Benchmark for DyAsTe (Pnma)

Volume. Measurements give 24.71 Å³/atom (153 K, diffraction). Calculations give 24.83 Å³/atom with r2SCAN+rVV10, 24.38 Å³/atom with vdW-DF-cx, 25.21 Å³/atom with r2SCAN meta-GGA, 24.8 Å³/atom with optB86b-vdW and 23.49 Å³/atom with HSE06+D3.